Computed values

Formula  Space group  System  Functional  Remark  Result  expt.
LiOsF6 (10-10) surface  R-3, No. 148  4.6 Å thick film  HISS  -  largest local spin magnetic moment μ_spin 1.754 μB  -
Nb4SnSe8  F-43m, No. 216  As at the Sn position, sublattice concentration 1/4  PBE0  -  largest local spin magnetic moment μ_spin 0.179 μB  -
VOBr2  Immm  sheet, 2 layers  TM  -  largest local spin magnetic moment μ_spin 1.031 μB  -
Ta4MoS10  R3m, No. 160  vanadium at the Ta position (site 4 of 4), doped with 8.33% vanadium  HSE06+D3(BJ)  -  largest local spin magnetic moment μ_spin 1.732 μB  -
ordered Sc0.625Al0.375N  P4mm, No. 99  neutral Al vacancy (site 2 of 2), periodic cell with 32 atoms  PBEsol  -  largest local spin magnetic moment μ_spin 0.140 μB  -
Ni2Mo3O8  P63mc  -  r²SCAN  -  largest local spin magnetic moment μ_spin 1.666 μB  ordered moment 1.47 μB (hexagonal, polar honeycomb M2Mo3O8 type, single crystal, for Ni, 2 K, single-crystal neutron diffraction)
gadolinium tritelluride  Cmcm, No. 63  -  HSE03  -  largest local spin magnetic moment μ_spin 7.097 μB  -
Li3MnO4  Pmn21  -  PBEsol+U  -  largest local spin magnetic moment μ_spin 2.016 μB  -
β-RbCrCl3  C2/m  (100) surface, 6.0 Å film  r²SCAN+rVV10  not the ground state  largest local spin magnetic moment μ_spin 3.594 μB  -
orthorhombic terbium cobaltite  -  -  HSE06  -  largest local spin magnetic moment μ_spin 5.886 μB  -
HNiOCl (11-20) surface  P63mc, No. 186  8.3 Å thick film  r²SCAN  -  largest local spin magnetic moment μ_spin 1.658 μB  -
elpasolite K2NaCrF6  -  -  HSE06  -  largest local spin magnetic moment μ_spin 2.574 μB  -
CsVS3  -  (100) film, approximately 10 Å thick, indexed in the unit cell of the ordered structure  LDA  -  largest local spin magnetic moment μ_spin 0.006 μB  -
Ba2PrSbO6 (10-10) surface  R-3, No. 148  3.5 Å thick film  PBEsol+SOC  -  largest local spin magnetic moment μ_spin 1.357 μB; largest single-atom μ_orb (magnitude) 0.626 μB  -
Mn3B2O6  Pnnm  -  r²SCAN  not the ground state  largest local spin magnetic moment μ_spin 4.409 μB  -
LiNbO3-type LiUO3 (11-20) surface  -  5.4 Å thick film  PBEsol  -  largest local spin magnetic moment μ_spin 0.765 μB  -
ordered W0.25Mo0.75S2  P-6m2, No. 187  neutral Mo vacancy (site 2 of 2), periodic cell with 48 atoms  r²SCAN+rVV10  -  largest local spin magnetic moment μ_spin 0.283 μB  -
Ga5Al2As6Sb  R3m, No. 160  neutral Ga vacancy (site 4 of 5), periodic cell with 42 atoms  r²SCAN+D3(BJ)  -  largest local spin magnetic moment μ_spin 0.265 μB  -
Mg2MnI6  P-31m  -  LAK  -  largest local spin magnetic moment μ_spin 4.474 μB  -
Mg2VI6  P-31m, No. 162  -  LDA  -  largest local spin magnetic moment μ_spin 3.163 μB  -
Y4FeGa12  Im-3m  -  r²SCAN+rVV10  -  largest local spin magnetic moment μ_spin 2.418 μB  -
YMnAu4 (110) surface  P4/mmm, No. 123  5.0 Å thick film  PBEsol  -  largest local spin magnetic moment μ_spin 4.157 μB  -
Cr2Cu2SbS6  C2/m  -  r²SCAN+rVV10  -  largest local spin magnetic moment μ_spin 2.744 μB  -
CmCl3 (0001) surface  P63/m, No. 176  6.2 Å thick film  HSE06  -  largest local spin magnetic moment μ_spin 6.781 μB  -
Sc2CdSe4  I41/amd, No. 141  Ti at the Sc position, sublattice concentration 1/8  MS0  -  largest local spin magnetic moment μ_spin 0.847 μB  -
MnTeMoO6  P21212, No. 18  -  rVV10  not the ground state  largest local spin magnetic moment μ_spin 4.227 μB  -
ordered In0.5Ga0.5P0.75As0.25  P1, No. 1  neutral Ga vacancy (site 4 of 4), periodic cell with 32 atoms  r²SCAN  -  largest local spin magnetic moment μ_spin 0.387 μB  -
VSe  Cmcm  -  PBEsol  -  largest local spin magnetic moment μ_spin 2.081 μB  -
Cs2MoOF5  I4mm  -  PBEsol  -  largest local spin magnetic moment μ_spin 0.414 μB  -
Mg2SiO4  Cmc21  Mo substituting for Si, 1 in 6  r²SCAN+D3(BJ)-ATM  doubtful: differences from other cells or methods may come from unequal k-meshes, smearings or other settings  largest local spin magnetic moment μ_spin 1.146 μB  -
ErSF (100) surface  P4/nmm, No. 129  3.7 Å thick film  sX-LDA  not the ground state  largest local spin magnetic moment μ_spin 2.934 μB  -
scheelite-type praseodymium arsenate (001) surface  -  11.5 Å thick film  PBEsol  -  largest local spin magnetic moment μ_spin 1.914 μB  -